Within DFT-r2SCAN, a (01-12) slab of rhombohedral intermetallic Ti7WRu6 (R-3, no. 148) is found to have a surface formation energy of 3.05 J m⁻².

tetragonal LiBeSb (lithium beryllium antimonide) (P4/nmm, no. 129) was studied in DFT-r2SCAN, where its shear modulus of elasticity equals 22 GPa and its Young's modulus E equals 56 GPa.

Within r2SCAN+rVV10, a (100) slab of cubic Ti3N4 (titanium nitride) (Pm-3m, no. 221) is found to have a surface formation energy of 1.22 J m⁻².

Within DFT-r2SCAN, triclinic Ba7MgIr8F48 (barium magnesium iridium fluoride) (P1, no. 1) is found to have a density of 6.24 g/cm³, an energy relative to competing phases of 23 meV/atom and a cohesive energy (E_coh) of 4.47 eV per atom.

Within DFT-r2SCAN, tetragonal Ni14GaSb (nickel gallium antimonide) (P4/mmm, no. 123) is found to have a minimum site-exchange energy of two unlike atoms of -0.07 eV.

Within DFT-r2SCAN, monoclinic DyRuBeSi (dysprosium ruthenium beryllium silicide) (P21/m, no. 11) is found to have a mean atomic volume of 16.1 Å3/atom.

Within DFT-r2SCAN, hexagonal intermetallic Zr2OsAl3 (P63/mmc, no. 194) is found to have a shear modulus of elasticity of 99 GPa and a Young's modulus E of 246 GPa.

H_i in orthorhombic BeSiAs2 (Pca21, no. 29) was studied in the study of a defect (r2SCAN, against HSE06's band edges), where its defect formation energy E_f (EF at midgap, most favorable chemical potentials) equals 1.90 eV.

trigonal Zn4Sb2O9 (P-3c1, no. 165) was studied in DFT-HSE06, where its magnetization M equals 0.00 μ_B/atom.

tetragonal Ta4SiS2 (I4/mcm, no. 140) was studied in DFT-r2SCAN, where its magnetization M equals 0.00 μ_B/atom.

Within r2SCAN+rVV10, monoclinic AsTe2 (C2/m, no. 12) is found to have a density of 5.83 g/cm³, an energy relative to competing phases of 32 meV/atom, a cohesive energy (E_coh) of 2.65 eV per atom and a DOS(EF) of 0.14 per eV per atom.

Within DFT-r2SCAN, orthorhombic Co6GeB2 (Immm, no. 71) is found to have a magnetization M of 0.81 μ_B/atom.

Within DFT-r2SCAN, Sr6MgCu22 (Fm-3m) is found to have a compression modulus of 60 GPa.

CuTe (F-43m) was studied in DFT-r2SCAN, where its compression modulus equals 62 GPa.

Within r2SCAN+rVV10, a (001) slab of orthorhombic TiSeS (Pnma, no. 62) is found to have a work function φ of 5.70 eV.

Within r2SCANh, triclinic ordered Mg1.4Zn0.6NiO3 (P1, no. 1) is found to have a calculated E_gap of 4.32 eV.

tetragonal intermetallic TiRh2Cu (P42/mmc, no. 131) was studied in DFT-r2SCAN, where its density equals 9.80 g/cm³, its energy relative to competing phases equals 23 meV/atom, its cohesive energy (E_coh) equals 5.43 eV per atom and its DOS(EF) equals 0.59 per eV per atom.

Within r2SCAN+rVV10, trigonal Si10C10F (P-3m1, no. 164) is found to have a magnetization M of 0.00 μ_B/atom.

Within r2SCAN+rVV10, orthorhombic CsCuHfSe3 (cesium copper hafnium selenide) (Cmcm, no. 63) is found to have a shear modulus of elasticity of 27 GPa and a Young's modulus E of 66 GPa.

The (111) surface of HfZr2Ge (P42/n) was studied in DFT-r2SCAN, where its work function φ equals 3.86 eV.

Within DFT-r2SCAN, Mg2V4O9 (C2/c) (remark: 32% if the elements aren't told apart) is found to have a largest {hkl} Wulff area fraction of 22 %.

Within DFT-r2SCAN, a (11-20) slab of rhombohedral intermetallic Y2RuIr3 (R-3m, no. 166) is found to have a work function φ of 4.08 eV.

trigonal Sc10C5Sb4HF (P-3m1, no. 164) was studied in DFT-r2SCAN, where its E_f equals -1.07 eV per atom.

As measured, FeBaO3 (Pm-3m) has a saturation moment per atom of 0.7 μB (cubic perovskite, powder, in a saturating field, magnetisation). Within DFT-r2SCAN, cubic FeBaO3 is found to have a magnetization M of 0.80 μ_B/atom.